Calculated properties

When BiHgO2I (P21/m) is calculated with HSE06, the mean atomic volume is 25.5 Å^3/atom.
We ran HSE06 on CaHf$_{2}$O$_{3}$F$_{4}$ (R$\bar{3}$m, rhombohedral) and found that its mean atomic volume is 12.3 Å^3/atom.
When KVS$_{2}$ (I$\bar{4}$2d, tetragonal) is calculated with r2SCAN, the mean atomic volume is 26.0 Å^3/atom.
When Cu(OH)F (P2$_{1}$/c, monoclinic) is calculated with r2SCAN+rVV10, the mean atomic volume is 9.6 Å^3/atom. Experiment gives it a volume of 9.87 Å³/atom (diffraction).
We ran r2SCAN+rVV10 on CsBiHgTe$_{3}$ (Cmcm, orthorhombic) and found that its mean atomic volume is 37.2 Å^3/atom.
We ran r2SCAN on Cr$_{2}$NbWO$_{8}$ (C2, monoclinic) and found that its mean atomic volume is 10.7 Å^3/atom.
When K$_{2}$TlTaS$_{4}$ (Ama2, orthorhombic) is calculated with r2SCAN+rVV10, the mean atomic volume is 28.1 Å^3/atom.
When Sr$_{2}$MnTaO$_{6}$ (I4/m, tetragonal) is calculated with PBE, the mean atomic volume is 12.8 Å^3/atom.
When Li$_{4}$Sr$_{3}$Sb$_{4}$ (Immm, orthorhombic) is calculated with r2SCAN, the mean atomic volume is 26.2 Å^3/atom. In experiments on it, the volume is 26.35 Å³/atom (diffraction).
When SrSi$_{2}$O$_{2}$N$_{2}$ (Cmc2$_{1}$, orthorhombic) is calculated with r2SCAN, the mean atomic volume is 12.3 Å^3/atom.
When LiCoS$_{2}$ (I$\bar{4}$2d, tetragonal) is calculated with r2SCAN, the mean atomic volume is 18.7 Å^3/atom.
When BaMg$_{2}$TeO$_{6}$ (P$\bar{3}$1c, trigonal) is calculated with r2SCAN, the mean atomic volume is 14.9 Å^3/atom.
We ran r2SCAN on RbAuF$_{2}$ (Pa$\bar{3}$, cubic) and found that its mean atomic volume is 22.5 Å^3/atom.
When Lu$_{2}$Ir$_{3}$B$_{6}$ (Cmmm, orthorhombic) is calculated with r2SCAN, the mean atomic volume is 11.6 Å^3/atom.
When CsYZn$_{2}$Po$_{4}$ (P$\bar{3}$m1, trigonal) is calculated with r2SCAN, the mean atomic volume is 37.2 Å^3/atom.
We ran r2SCAN+rVV10 on PbSc2O4 (Pmmn) and found that its mean atomic volume is 14.6 Å^3/atom.
We ran PBE on KSnP (P63mc) and found that its mean atomic volume is 30.3 Å^3/atom.
We ran r2SCAN+U+rVV10 on AgFeOBr$_{2}$ (P2$_{1}$/m, monoclinic) and found that its mean atomic volume is 21.5 Å^3/atom.
We ran r2SCAN+rVV10 on LiMo$_{2}$NS$_{3}$ (Pm, monoclinic) and found that its mean atomic volume is 14.8 Å^3/atom.
When InSb$_{2}$S$_{4}$Cl (C2/m, monoclinic) is calculated with PBE, the mean atomic volume is 26.0 Å^3/atom. In the lab, it shows a volume of 24.32 Å³/atom (293 K, diffraction).
We ran r2SCAN on BeHf$_{4}$N$_{5}$ (R3m, rhombohedral) and found that its mean atomic volume is 11.1 Å^3/atom.
We ran r2SCAN+rVV10 on Na(HF)$_{2}$F·H$_{2}$O (C222$_{1}$, orthorhombic) and found that its mean atomic volume is 9.8 Å^3/atom.
When PtRh2O4 (P-3m1) is calculated with r2SCAN, the mean atomic volume is 11.9 Å^3/atom.
We ran r2SCAN on CsFeTaTe$_{4}$ (I$\bar{4}$, tetragonal) and found that its mean atomic volume is 38.6 Å^3/atom.